Computed values

| compound | space group | case | lab value | theory | remark | result |
|---|---|---|---|---|---|---|
| D03 Mn3Si | - | - | formation enthalpy = -103 kJ/mol (298 K) | RPA@PBEsol | doubtful: it includes the strain energy of another functional's geometry | E_f -0.3 eV/atom |
| SnSi2 | C2/m, monoclinic | on the lattice of GeSi2 | - | PBEsol | - | mean density of states in a window of roughly ±0.2 eV centred on EF 0.042 states/eV per atom |
| Pd | - | +1.6% uniaxial strain along [111] | unstrained Pd (Fm-3m): volume = 14.75 Å³/atom (diffraction) | r²SCAN | - | V/N 15 Å^3/atom |
| CaHOF | R3m, rhombohedral | - | - | r²SCAN+D4 | - | lowest zone-centre optic mode frequency (negative when imaginary) 246.3 cm-1; relative permittivity εr (electronic contribution, averaged over directions) 2.182; orientationally averaged refractive index in the long-wavelength limit 1.477; refractive index difference ne − no -0.054 |
| CoB | Pnma | +3% biaxial strain in the (010) plane | unstrained CoB (Pnma): band gap = 0 eV (a metal, no gap) | r²SCAN+rVV10 | - | calculated E_gap 0.0 eV |
| Ca3Zn | Pm-3m, cubic | - | - | vdW-DF3-opt1 | - | V/N 30 Å^3/atom |
| MgAg2SiTe4 | I-42m, tetragonal | - | - | PBEsol | - | electron effective mass m* 0.09 m0 |
| In4As3Bi | P-43m, cubic | - | - | HSE06 | - | calculated E_gap 0.0 eV |
| AgInSnTe4 | I-4, tetragonal | - | - | PET-OMat-S (machine-learned potential) | - | lowest zone-centre optic mode frequency (negative when imaginary) 37.22 cm-1; Tr(κL)/3 at 300 K 1.248 W/mK; κL perpendicular to c at 300 K 1.230 W/mK; c-axis lattice thermal conductivity at 300 K 1.285 W/mK; direction-averaged lattice contribution to the thermal conductivity at 300 K with every element isotopically pure 1.256 W/mK |
| LaZnGe | P4/nmm, tetragonal | - | - | r²SCAN | - | ρλ along the c-axis 36.18 10⁻¹⁶ Ω m² |
| Föppl-structure LiO | - | +1.6% biaxial strain in the (0001) plane | unstrained LiO (P63/mmc): optical gap = 3.0 eV (powder, 295 K, UV/Vis diffuse reflectance) | PBEsol | - | calculated Eg^dir 2.180 eV |
| Cd3Hg2S4Se | R3m | - | - | r²SCAN | without LO-TO splitting | highest phonon wavenumber at q = 0 (without LO–TO splitting) 288 cm-1 |
| MgHg3RhNi | C2/m, monoclinic | - | - | PBEsol | - | V/N 20 Å^3/atom |
| Mn2InGa | P4/mmm, tetragonal | - | - | HSE06 | doubtful | V/N 18 Å^3/atom |
| Ca2Cu4SeS3 | Cm, monoclinic | - | - | r²SCAN | without LO-TO splitting | highest phonon wavenumber at q = 0 (without LO–TO splitting) 299 cm-1 |
| Ga6NPSb4 | Pmm2, orthorhombic | - | - | SOGGA | - | V/N 23 Å^3/atom |
| Ca4MgTe4S | Immm, orthorhombic | - | - | SevenNet-l3i5+D3(BJ) (machine-learned potential) | doubtful: the cell and its end members may not have kept one structure | energy of mixing ΔE_mix (reference states: Ca4MgS5 and Ca4MgTe5, both in space group Immm) 28.96 meV/atom |
| LaNi2Ge2 | I4/mmm, tetragonal | - | - | AM05 | - | mean density of states in a window of roughly ±0.2 eV centred on EF 0.825 states/eV per atom |
| BaSrAuZn | R3m, rhombohedral | - | - | r²SCAN+D3(BJ)-ATM | - | calculated E_gap 0.0 eV |
| In2Te | P-3m1, trigonal | - | - | PBEsol | - | V/N 30 Å^3/atom |
| CaGaH5 | P2_1, monoclinic | +1% biaxial strain in the (001) plane | - | r²SCAN+D3(BJ) | - | strain-induced change in total energy 0.540 meV/atom; average in-plane stress (tensile positive) 0.834 GPa |
| AlGaF6 | R-3, rhombohedral | - | - | HSE06 | - | lowest zone-centre optic mode frequency (negative when imaginary) 98.35 cm-1 |
| NbFeCoSi | F-43m, cubic | - | - | HSE06 | - | net magnetization 0.5 μB/atom |
| CoNiGeSi | Pmn2_1, orthorhombic | - | - | HSE06 | - | calculated E_gap 0.0 eV |
| Mg2Au2Ga | C2/m | - | - | r²SCAN | - | V/N 19 Å^3/atom |
| α-ThSi2-type LaSi2 | I4_1/amd, tetragonal | - | - | HSE06 | - | V/N 22 Å^3/atom |
| Co3PdMn4 | Im-3m, cubic | - | - | PET-OMat-S (machine-learned potential) | - | polycrystalline P-wave velocity 6.033 km s⁻¹; transverse wave speed cT in a polycrystalline solid 3.046 km s⁻¹; Debye temperature derived from elastic moduli 437.5 K |
| InZn | I4_1/amd, tetragonal | - | - | r²SCAN | - | mean density of states in a window of roughly ±0.2 eV centred on EF 0.330 states/eV per atom; Fermi-surface average of vF 16.17 10⁵ m/s; polarization-averaged intraband plasma energy 11.35 eV; basal-plane Drude plasma energy ħω_p 10.87 eV; Drude plasma energy ħω_p along the c axis 12.26 eV; (ρλ)_avg over directions 6.514 10⁻¹⁶ Ω m² |
| HfTi2NbN4 | Pmm2, orthorhombic | - | - | HSE06 | doubtful: it includes the strain energy of another functional's geometry | E_f -1.6 eV/atom |
| CN | Pnnm, orthorhombic | - | - | LDA | - | static dielectric constant 7 |
| Ag2Ga2SeSTe2 | P1, triclinic | - | - | r²SCAN | - | V/N 27 Å^3/atom |
| Na4LiInO4 | C2, monoclinic | - | - | DD-r²SCANH+SOC | - | calculated E_gap 3.5 eV |